tetragonal FeCr₃S₄ [I4̄2m, No. 121] by DFT-PBEsol (remark: doubtful) -> volume 18 A^3/atom
trigonal Ce₂CN₂O₂ [P3̄m1, No. 164] by SevenNet-l3i5 (machine-learned potential) -> volume 16 A^3/atom
monoclinic Fe₂NiSe₄ [C2/m, No. 12], -1.5% biaxial strain in the (001) plane by PET-OMat-S (machine-learned potential) -> volume 16 A^3/atom
monoclinic PtBa₄SI₂ [P2/m, No. 10] by DFT-r2SCAN -> volume 39 A^3/atom
C5H14ClN3 [P21/c] by optB88-vdW -> volume 8 A^3/atom; vs measured: volume = 8.96 Å³/atom (143 K, diffraction)
tetragonal TlGaFe₆ [P4/mmm, No. 123], -1.5% biaxial strain in the (001) plane by CHGNet 0.3.0 (machine-learned potential) (remark: doubtful: it relaxed to a cell whose proportions differ from the given one's by over 8%) -> volume 13 A^3/atom
FeBiO4 [I41md] by PET-OMat-S (machine-learned potential) -> volume 13 A^3/atom
Ga3AlPAs3 [Pmm2], -3% uniaxial strain along [100] by DFT-HSE06 -> volume 22 A^3/atom
tetragonal AuLa₂LiO₂Se₂ [P4̄m2, No. 115] by DFT-HSE06 -> volume 19 A^3/atom
rhombohedral Hg₃MgSe₄ [R3m, No. 160] by PET-OMAD-S (machine-learned potential) -> volume 28 A^3/atom
triclinic AlGa₂B₂As₅ [P1, No. 1], Cm order with 42% unlike pairs by MACE-MPA-0 (machine-learned potential) -> volume 19 A^3/atom
tetragonal carbon diselenide [P4₂/mnm, No. 136], at 4.5 GPa by DFT (LDA) -> volume 21 A^3/atom
LaOs4As12 [Im-3], -2.4% uniaxial strain along [111] by DFT-PBEsol -> volume 18 A^3/atom
monoclinic Zn₂Si₂As₃P [C2, No. 5] by LC-ωPBE -> volume 20 A^3/atom
monoclinic LaCN₂Cl [P2₁/m, No. 11], -2.4% biaxial strain in the (001) plane by revTPSS -> volume 16 A^3/atom; vs measured: unstrained LaCN2Cl (P21/m): volume = 15.92 Å³/atom (diffraction)
monoclinic Hf₃Ge₃S₂Se₁₀ [Cm, No. 8] by r2SCAN+D3(BJ) -> volume 25 A^3/atom
BiO2 [C2/c], +1.5% biaxial strain in the (100) plane by MACE-MPA-0 (machine-learned potential) -> volume 16 A^3/atom; vs measured: unstrained BiO2 (C2/c): volume = 13.98 Å³/atom (diffraction)
monoclinic PdTe₅ [C2/m, No. 12], +1% biaxial strain in the (001) plane by PET-OMat-S (machine-learned potential) -> volume 30 A^3/atom
trigonal Nb₂TiSi₂C₅ [P3m1, No. 156] by DFT-PBEsol -> volume 12 A^3/atom
trigonal Mg₂BaP₂O₈ [P3̄, No. 147], -3% biaxial strain in the (0001) plane by DFT-HSE06 -> volume 15 A^3/atom
monoclinic Mn₂Sr₂CP₂ [C2/m, No. 12] by DFT-r2SCAN -> volume 18 A^3/atom
Pb4GeS2Se3 [R-3m] by DFT-HSE06 -> volume 27 A^3/atom
monoclinic Hg₃Cd₂Se₂TeS₂ [Pm, No. 6], at 4.5 GPa by PET-OMAD-S+D3(BJ) (machine-learned potential) -> volume 24 A^3/atom
monoclinic SnGe₃O₈ [C2/m, No. 12], +2% uniaxial strain along [100] by DFT-PBEsol -> volume 10 A^3/atom
Cu3AsS3Se [Amm2] by DFT-PBEsol -> volume 19 A^3/atom
rhombohedral GaHgSbTe [R3m, No. 160] by SevenNet-l3i5 (machine-learned potential) -> volume 33 A^3/atom
rhombohedral MoW₄Ta₂ [R3̄m, No. 166] by DFT-r2SCAN -> volume 16 A^3/atom
rhombohedral Al₂Mg₃S₆ [R3, No. 146] by DFT-PBEsol -> volume 23 A^3/atom
monoclinic Te₂O₂SeS [Pm, No. 6] by rev-vdW-DF2 (remark: doubtful: it relaxed to a cell whose proportions differ from the given one's by over 8%) -> volume 19 A^3/atom
orthorhombic SnPbMg₂Se₄ [Pmm2, No. 25] by DFT-PBEsol -> volume 24 A^3/atom
87R-carborundum [R3m, No. 160], -1.2% biaxial strain in the (11-20) plane by DFT-r2SCAN -> volume 10 A^3/atom; vs measured: unstrained SiC (R3m): volume = 10.34 Å³/atom (diffraction)
rhombohedral Hg₅Mg₃S₈ [R3m, No. 160], at 1 GPa by PET-OMAD-S (machine-learned potential) -> volume 24 A^3/atom